Calculated properties

| compound | space group | system | theory | remark | result | experiment |
|---|---|---|---|---|---|---|
| lanthanum lutetium oxide | P3m1 | - | PBE | - | calculated band gap 4.19 eV | LaLuO3 (perovskite, Pnma): optical gap 5.6 eV |
| WMoN2 | P-3m1 | +3.6% equibiaxial strain in (0001) | SevenNet-l3i5 (machine-learned potential) | - | volume 10.7 Å³ per atom | - |
| silicon dioxide | Fd-3m | - | HSEsol | - | calculated band gap 7.21 eV | SiO2 (quartz, P3121): band gap 9.0 eV (approximate) |
| Pb2SbVO6 | Amm2 | uniaxial [010] strain of -1% | PBEsol | - | longest distance from O to its first shell of neighbours 2.067 Å; mean transverse strain 0.268 % | - |
| perovskite KZnF3 | Pm-3m | - | rSCAN | doubtful | hole mass (harmonic mean over directions) 1.175 m_e | - |
| wurtzite aluminum arsenide | - | in the unit cell of GaAs | GFN1-xTB (tight binding) | - | elastic constant C44 20.77 GPa; Poisson's ratio (Hill average) 0.193; longitudinal speed of sound in a polycrystal 4.366 km/s; transverse speed of sound in a polycrystal 2.694 km/s; elastic Debye temperature 306.4 K | unstrained AlAs (F-43m): longitudinal speed of sound 5.7 km/s (approximate, derived from GaAs/AlAs superlattice line frequencies with elastic model, along growth axis, Raman folded acoustic phonons); unstrained AlAs (sphalerite, F-43m): Debye temperature 417 K; unstrained AlAs (zincblende, F-43m): Poisson's ratio 0.3 |
| Ba2FeMoSe6 | I4/m | - | r²SCAN+rVV10 | - | calculated band gap 0.00 eV | - |
| HT-LCO | - | +3% equibiaxial strain in (0001) | PBE | doubtful | mean electronic relative permittivity 9.107; long-wavelength refractive index (mean over directions) 3.018 | - |
| Ga2S2Te | I41md | - | TPSS | - | calculated smallest direct gap 2.328 eV | - |
| BaSrZr2O6 | Fm-3m | - | PBE | doubtful | hole mass (harmonic mean over directions) 1.250 m_e | - |
| cobalt(II) chloride | C2/m | - | LDA+U | not the ground state | largest spin moment on one atom 2.653 μB | CoCl2 (rhombohedral, R-3m): ordered moment 3.1 μB (for Co, neutron diffraction) |
| magnesium silicon nitride | R3m | - | SCAN | - | volume 10.8 Å³ per atom | - |
| gamma-cuprous bromide | F-43m | +2% (111) biaxial strain, out-of-plane dimension fixed | PBE | - | hole mass (harmonic mean over directions) 0.415 m_e; energy relative to the unstrained cell 4.165 meV/atom | unstrained CuBr (F-43m): hole mass 1.4 m_e (from emission band temperature shift, exciton-electron collision emission) |
| Al4P2AsSb | Pmm2 | - | PBE | without LO-TO splitting | highest zone-center phonon 388 cm⁻¹ | - |
| V3Mn3Sn2 | P-6m2 | +0.8% equibiaxial strain in (0001) | PBEsol | - | magnetic moment 0.38 μB per atom | - |
| SnGeSi4As8 | Pm | - | PET-MAD-S 1.6 (machine-learned potential) | - | volume 25.2 Å³ per atom | - |
| BiSb3Se4Te2 | - | two-dimensional crystal | PBEsol | - | ionization energy 5.63 eV | - |
| TeMoO6 | P21/m | - | HSE06 | - | calculated band gap 0.00 eV | - |
| MgZnO2 | R-3m | uniaxial [0001] strain of -2.25% | PBEsol | - | calculated smallest direct gap 3.010 eV | MgZnO2 (alloy, P63mc): band gap 4.5 eV (film) |
| GaAlSe3 | Imma | - | optB88-vdW | - | formation energy -0.53 eV per atom | - |
| InGaSe2 | P3m1 | - | rev-vdW-DF2 | - | calculated band gap 0.25 eV | - |
| NbReSe4 | P-6m2 | - | PBE | doubtful: it includes the strain energy of another functional's geometry | formation energy -0.46 eV per atom | - |
| FeCo4Ni | P3m1 | +1% (0001) biaxial strain, out-of-plane dimension fixed | PBEsol | - | mean distance to the nearest neighbour 2.451 Å; shortest distance from Co to its first shell of neighbours 2.435 Å; longest distance from Co to its first shell of neighbours 2.527 Å | - |
| AlGaAs2 | Cm | Cm configuration, 44% heteroatomic pairs | SCAN | doubtful: it includes the strain energy of another functional's geometry | formation energy -0.48 eV per atom | - |
| spinel FeCo2S4 | - | - | MACE-MPA-0 (machine-learned potential) | - | bulk modulus 152 GPa | - |
| NbMn7O12 | Cm | - | r2SCAN | - | largest spin moment on one atom 4.600 μB | - |
| aluminium phosphide | Pa-3 | in the unit cell of AlAs | r²SCAN+D3(BJ) | - | bulk modulus 53 GPa | unstrained AlP (F-43m): bulk modulus 95 GPa |
| TaNb2MoC3 | R3m | - | MACE-MPA-0 (machine-learned potential) | - | bulk modulus 281 GPa | - |
| silver arsenide | P63cm | - | PBEsol | - | lattice constant a 7.757 Å; lattice constant c 8.161 Å; density 9.336 g/cm³; mean distance to the nearest neighbour 2.677 Å; shortest distance from As to its first shell of neighbours 2.639 Å; longest distance from As to its first shell of neighbours 3.329 Å | - |
| Zn7S4Se3 | R3m | R3m configuration, 29% heteroatomic pairs | PET-MAD-S 1.6 (machine-learned potential) | without LO-TO splitting | highest zone-center phonon 334 cm⁻¹ | - |
| GaAl2As2P | P3m1 | - | r²SCAN+D4 | - | formation energy -0.59 eV per atom | - |
| V2CuAl | P3m1 | - | PBE | - | volume 13.6 Å³ per atom | - |